Calculated properties

K2TaNbO6 in P4/mmm, +3% uniaxial strain along [100] by HSE06 -> calculated E$_g$^dir 3.325 eV
orthorhombic NiTiSi in Pnma by WC -> density of states within about 0.4 eV of the Fermi energy 0.528 states/eV per atom
ordered Ge$_{0.5}$Si$_{0.5}$C in P-6m2 by PBEsol+D3(BJ)-ATM (remark: without LO-TO splitting) -> top zone-centre optical mode 938 cm⁻¹
ordered Ge$_{0.5}$Si$_{0.5}$O$_2$ in I-4, uniaxial strain ∥ [001]: +1% by PET-OMat-S (machine-learned potential) -> total energy per atom referenced to zero strain 0.241 meV per atom, longitudinal stress in uniaxial tension (+) or compression (−) 0.505 GPa
Hf$_3$SrBa$_2$O$_9$ in P4/mmm by SevenNet-0 (machine-learned potential) -> formation energy per atom -3.41 eV atom⁻¹
KSrCO3F in P-6m2 by PBEsol -> calculated E$_g$^dir 4.349 eV [experiment: optical gap 6.36 eV (single crystal, UV transmission cut-off wavelength)]
HfZrTi2W8 in P3m1, +2.4% biaxial strain in the (0001) plane, other dimensions held by PBE -> density of states within about 0.4 eV of the Fermi energy 0.603 states/eV per atom, total energy per atom referenced to zero strain 30.57 meV per atom, mean in-plane normal stress in the tension-positive convention 10.73 GPa
delta-titanium(II) hydride in Fm-3m, pressure: 6 GPa by PBE (remark: without LO-TO splitting) -> top zone-centre optical mode 1338 cm⁻¹
YGaIn$_4$N$_6$ in Cm by PET-MAD-S 1.6 (machine-learned potential) -> average volume per atom 15.2 A^3/atom
Sr2ZrSnO6 in P4/mmm by SevenNet-l3i5 (machine-learned potential) -> B$_0$ 150 GPa
CoW$_2$B$_2$ in Immm, pressure: 6 GPa by PBE -> calculated band gap 0.00 eV
CoCrRuSi in F-43m by PBEsol -> θ$_D$ from elastic constants 450.7 K
AlBN$_2$ in P3m1 by r2SCANh -> calculated band gap 5.60 eV
Ni$_2$MnO$_3$ in P-3m1 by CHGNet 0.3.0 (machine-learned potential) -> average volume per atom 10.1 A^3/atom
BeCd$_3$S$_2$Se$_2$ in P3m1 by MACE-MPA-0 (machine-learned potential) -> G$_H$ 17.91 GPa, aggregate Young's modulus Y (VRH) 48.42 GPa, C$_{11}$ 74.18 GPa, C$_{12}$ 43.56 GPa, C$_{13}$ 37.10 GPa, C$_{33}$ 110.8 GPa
ordered Sc$_{0.5}$In$_{0.5}$N in Cmmm by PBEsol (remark: doubtful: it includes the strain energy of another functional's geometry) -> energy relative to the Amm2 ordering 7.654 meV per atom